Simulation summary

| Crystal | Symmetry | Case | Theory | Remark | Result | lab value |
|---|---|---|---|---|---|---|
| La2Au3Al4Ge | P-4m2, No. 115 | -3% uniaxial strain along [100], other dimensions held | GGA-PBEsol | - | average DOS within approximately ±0.2 eV of the Fermi level 0.371 states/eV per atom; total energy per atom referenced to zero strain 8.750 meV/atom; uniaxial stress σ (positive in tension) -4.908 GPa | - |
| UNiSb2 | P4/nmm, No. 129 | - | MS0 | not the ground state | average DOS within approximately ±0.2 eV of the Fermi level 0.929 states/eV per atom; near-EF spin polarization 51.07 %; maximum atom-resolved spin moment 1.968 Bohr magnetons | - |
| V2WSi6 | C222, No. 21 | +2% uniaxial strain along [001], other dimensions held | HSE | - | average DOS within approximately ±0.2 eV of the Fermi level 0.284 states/eV per atom; total energy per atom referenced to zero strain 7.825 meV/atom; uniaxial stress σ (positive in tension) 9.281 GPa | - |
| WN | P63mc, No. 186 | started as wurtzite | LAK | - | average DOS within approximately ±0.2 eV of the Fermi level 0.653 states/eV per atom; mean magnitude of the group velocity on the Fermi surface 4.113 10⁵ m/s | - |
| Ni5CuAl4 | P4/mmm, No. 123 | - | LDA | doubtful | average DOS within approximately ±0.2 eV of the Fermi level 0.481 states/eV per atom | - |
| AgPt7 | R-3m, No. 166 | at 7.5 GPa | GGA-PBEsol | - | average DOS within approximately ±0.2 eV of the Fermi level 1.490 states/eV per atom | - |
| Ti2SiBiTe2 | P-4m2 | - | rVV10 | - | average DOS within approximately ±0.2 eV of the Fermi level 0.567 states/eV per atom; arithmetic mean of the Voigt and Reuss shear moduli 35.13 GPa; isotropic Young's modulus in the Voigt–Reuss–Hill (VRH) scheme 91.40 GPa; second-order elastic constant C11 113.9 GPa; second-order elastic constant C12 70.95 GPa; second-order elastic constant C13 44.54 GPa | - |
| SrIr3Zn2 | P6/mmm, No. 191 | - | GGA-PBEsol | - | average DOS within approximately ±0.2 eV of the Fermi level 1.101 states/eV per atom | - |
| NbGe2 | I4/mmm, No. 139 | +0.75% biaxial strain in the (001) plane | HISS | - | average DOS within approximately ±0.2 eV of the Fermi level 0.238 states/eV per atom; mean magnitude of the group velocity on the Fermi surface 9.025 10⁵ m/s; total energy per atom referenced to zero strain 2.112 meV/atom; ⟨σ∥⟩ (tension positive) 2.922 GPa | - |
| Mn5Au | P-62m, No. 189 | - | OFR2 | - | average DOS within approximately ±0.2 eV of the Fermi level 1.081 states/eV per atom; near-EF spin polarization -63.76 %; maximum atom-resolved spin moment 3.614 Bohr magnetons | - |
| Nb2TiMo | P4/mmm | +1% uniaxial strain along [001] | r²SCAN | - | average DOS within approximately ±0.2 eV of the Fermi level 1.255 states/eV per atom; mean magnitude of the group velocity on the Fermi surface 3.997 10⁵ m/s; total energy per atom referenced to zero strain 0.400 meV/atom; uniaxial stress σ (positive in tension) 1.610 GPa | - |
| Hf3Fe4Ga | R-3m, No. 166 | - | LDA | - | average DOS within approximately ±0.2 eV of the Fermi level 1.021 states/eV per atom | - |
| HfTaSe4 | P-3m1 | +0.5% biaxial strain in the (0001) plane | MS-PBEl | - | average DOS within approximately ±0.2 eV of the Fermi level 0.397 states/eV per atom | - |
| Ca4Ni4Al | C2/m, No. 12 | +1.5% biaxial strain in the (010) plane | r²SCAN | doubtful | average DOS within approximately ±0.2 eV of the Fermi level 0.504 states/eV per atom | - |
| Pt2Zn4AlSi | P-6m2, No. 187 | - | WC | - | average DOS within approximately ±0.2 eV of the Fermi level 0.161 states/eV per atom | - |
| Ti4O5 | I4/m, No. 87 | - | GFN1-xTB (tight binding) | - | average DOS within approximately ±0.2 eV of the Fermi level 2.207 states/eV per atom | - |
| Ti2Mn2VNiAl2 | P-4m2 | - | TM | - | average DOS within approximately ±0.2 eV of the Fermi level 1.176 states/eV per atom; near-EF spin polarization -20.26 %; maximum atom-resolved spin moment 2.629 Bohr magnetons | - |
| ScRuZn5 | P4/mmm, No. 123 | +1.2% biaxial strain in the (001) plane | r²SCAN+D3(BJ)-ATM | - | average DOS within approximately ±0.2 eV of the Fermi level 0.570 states/eV per atom; total energy per atom referenced to zero strain 0.966 meV/atom; ⟨σ∥⟩ (tension positive) 0.840 GPa | - |
| NiCuAl | Imma, No. 74 | at 1.5 GPa | r²SCAN | - | average DOS within approximately ±0.2 eV of the Fermi level 0.478 states/eV per atom | - |
| PdSi2 | Pnnm, No. 58 | - | GGA-PBEsol | - | average DOS within approximately ±0.2 eV of the Fermi level 0.300 states/eV per atom; arithmetic mean of the Voigt and Reuss shear moduli 54.57 GPa; isotropic Young's modulus in the Voigt–Reuss–Hill (VRH) scheme 145.6 GPa; E − E(C2/m) -40.69 meV/atom; isotropic Poisson ratio (VRH) 0.334; longitudinal acoustic velocity (polycrystalline average) 6.149 km s⁻¹ | - |
| WMo | Cmm2, No. 35 | - | TPSS | - | average DOS within approximately ±0.2 eV of the Fermi level 0.551 states/eV per atom | - |
| YPd4Cu2Cd | R-3m | - | HSE | - | average DOS within approximately ±0.2 eV of the Fermi level 0.338 states/eV per atom | - |
| Nb5Mn | P4/mmm, No. 123 | +2% uniaxial strain along [100] | HSE | - | average DOS within approximately ±0.2 eV of the Fermi level 0.786 states/eV per atom | - |
| CoPd | Pmma, No. 51 | - | MS2 | - | average DOS within approximately ±0.2 eV of the Fermi level 0.628 states/eV per atom; mean magnitude of the group velocity on the Fermi surface 4.127 10⁵ m/s; near-EF spin polarization -57.02 %; maximum atom-resolved spin moment 2.017 Bohr magnetons | CoPd (alloy, Fm-3m): ordered moment = 2 μB (for Co, neutron diffuse scattering) |